First-principles data

1. β-UO3: r2SCAN+rVV10, corrected for spin-orbit coupling (remark: it relaxed far from the starting structure) ΔEf -3.20 eV/atom [experiment: formation enthalpy = -292.6 kcal/mol (β, 298 K, solution calorimetry)]
2. rutile (TiO2): SCAN ΔEf -3.36 eV/atom [experiment: formation enthalpy = -944 kJ/mol (rutile, 298 K)]
3. MnSn2 (I4/mcm): LAK ΔEf 0.13 eV/atom [experiment: formation enthalpy = -27.4 kJ/mol (tetragonal, 298 K)]
4. Ba3ZnSb2O9 (#194): RPBE ΔEf -1.88 eV/atom
5. Cu2SnS3 (Cc): LAK ΔEf -0.46 eV/atom [experiment: formation enthalpy = -264 kJ/mol, or -0.456 eV per atom (from its formation enthalpy from sulphides)]
6. α-CsCl: optB88-vdW ΔEf -2.26 eV/atom [experiment: formation enthalpy = -433 kJ/mol (CsCl type, 298 K)]
7. A15 Ti3Ir (Pm-3n): optB86b-vdW ΔEf -0.58 eV/atom
8. tiemannite (HgSe): MS2 ΔEf -0.18 eV/atom [experiment: formation enthalpy = -58.6 kJ/mol (sphalerite)]
9. monoclinic Li2CO3: r2SCAN+rVV10 ΔEf -2.05 eV/atom [experiment: formation enthalpy = -1200 kJ/mol (thermochemical compilation)]
10. khatyrkite (CuAl2): r2SCAN0 ΔEf -0.17 eV/atom [experiment: formation enthalpy = -40.2 kJ/mol (θ)]
11. LiCaAlF6 (P-31c): BLYP ΔEf -3.74 eV/atom
12. antifluorite Rb2S: DFT-PBEsol ΔEf -1.03 eV/atom [experiment: formation enthalpy = -361 kJ/mol, or -1.25 eV/atom (298 K)]